First-principles data

MnSnNSb in P3m1 / DFT (PBEsol) / cell volume per atom: 20 Å3/atom
hcp Rh in P6_3/mmc / DFT (PBEsol) / cell volume per atom: 14 Å3/atom; vs measured: Rh (Fm-3m): volume = 13.75 Å³/atom (diffraction)
CuAlTi2O6 in R3, (0001) in-plane biaxial strain of -2.25% / rigid-ion Morse (force field) / cell volume per atom: 9 Å3/atom
Sr3Ru2SnO9 in Cmmm, +1.5% biaxial strain in the (001) plane / DFT (PBE) / cell volume per atom: 13 Å3/atom
AlN, uniaxially strained by -0.8% along [0001] / DFT (PBE) / cell volume per atom: 11 Å3/atom; vs measured: unstrained AlN (P63mc): volume = 10.43 Å³/atom (diffraction)
TiV2W3N6 in Imm2, +1.5% uniaxial strain along [001] / MACE-MPA-0 (machine-learned potential) / cell volume per atom: 10 Å3/atom
CdZnSSe in P3m1 / RPBE+U / cell volume per atom: 25 Å3/atom
MnGeS2 in C2/m, -0.5% biaxial strain in the (001) plane / DFT (PBE) / cell volume per atom: 19 Å3/atom
WS3 in Cmcm / DFT-LDA / cell volume per atom: 25 Å3/atom
Y3InC in Pm-3m, (110) in-plane biaxial strain of -1.2% / DFT (PBEsol) / cell volume per atom: 23 Å3/atom
blue gold (AuIn2) / r2SCAN meta-GGA / cell volume per atom: 24 Å3/atom; vs measured: volume = 22.91 Å³/atom (diffraction)
TlAlSe2 in I4/mcm, (100) in-plane biaxial strain of +1.5% / DFT (PBEsol) / cell volume per atom: 26 Å3/atom
antifluorite K2O in Fm-3m, uniaxially strained by +1.6% along [111] / PET-OMAD-S (machine-learned potential) / cell volume per atom: 21 Å3/atom; vs measured: unstrained K2O (Fm-3m): volume = 22.22 Å³/atom (diffraction)
TaWMo2Se8 in Pmm2, (010) in-plane biaxial strain of +2.25% / GFN1-xTB (tight binding) / cell volume per atom: 20 Å3/atom
CoPdPt2Ge2Si2 in I4mm, +1% biaxial strain in the (001) plane / DFT (PBEsol) / cell volume per atom: 14 Å3/atom
Ti in Im-3m, at a pressure of 5 GPa / DFT-LDA / cell volume per atom: 15 Å3/atom; vs measured: Ti (Im-3m) at ambient pressure: volume = 17.68 Å³/atom (298 K, diffraction)
Sn3SeTe2 in P-3m1, (0001) in-plane biaxial strain of -0.75% / DFT (PBEsol) / cell volume per atom: 29 Å3/atom
WS2 in P6_3/mmc, at a pressure of 3 GPa / GFN1-xTB (tight binding) / cell volume per atom: 16 Å3/atom; vs measured: WS2 (P63/mmc) at ambient pressure: volume = 17.68 Å³/atom (diffraction)
ScZr3Si4 in Imm2, (001) in-plane biaxial strain of +2% / DFT (PBE) / cell volume per atom: 18 Å3/atom
2H-Si0.5Ge0.5 / DFT (PBE) / cell volume per atom: 22 Å3/atom
B1 CaTe / PET-MAD-S 1.6+D3(BJ) (machine-learned potential) / cell volume per atom: 32 Å3/atom; vs measured: volume = 31.93 Å³/atom (diffraction)
Ge2Sn in I4/mmm / rev-vdW-DF2 / cell volume per atom: 22 Å3/atom
GaN in R-3m / MACE-MPA-0 (machine-learned potential) / cell volume per atom: 13 Å3/atom; vs measured: GaN (P63mc): volume = 11.52 Å³/atom (diffraction)
ZnSbAsO in P4/nmm, at a pressure of 3 GPa / r2SCAN meta-GGA / cell volume per atom: 16 Å3/atom
LaGa2 in P6/mmm, (0001) in-plane biaxial strain of -0.5% / DFT (PBEsol) / cell volume per atom: 23 Å3/atom; vs measured: unstrained LaGa2 (P6/mmm): volume = 23.79 Å³/atom (diffraction)
delafossite AgTaN2 in R-3m / MACE-MPA-0 (machine-learned potential) / cell volume per atom: 14 Å3/atom
HfReS2Se2 in P3m1 / PBE+D3(BJ) / cell volume per atom: 20 Å3/atom
ScAlO3 in R3, R3 order with 50% unlike pairs / DFT (PBEsol) / cell volume per atom: 10 Å3/atom; vs measured: ScAlO3 (Pnma): volume = 9.30 Å³/atom (293 K, diffraction)
AlPN2 in P-6m2 / vdW-DF-cx / cell volume per atom: 12 Å3/atom
Cs2FeCdC6N6 in Fm-3m, (001) in-plane biaxial strain of +1.2% / SevenNet-0 (machine-learned potential) / cell volume per atom: 20 Å3/atom
Ge2ZnO3 in C2/m / SevenNet-l3i5 (machine-learned potential) (remark: doubtful: it relaxed to a cell whose proportions differ from the given one's by over 8%) / cell volume per atom: 15 Å3/atom
Li2CeYSe4 in C2/m / DFT (PBEsol) / cell volume per atom: 23 Å3/atom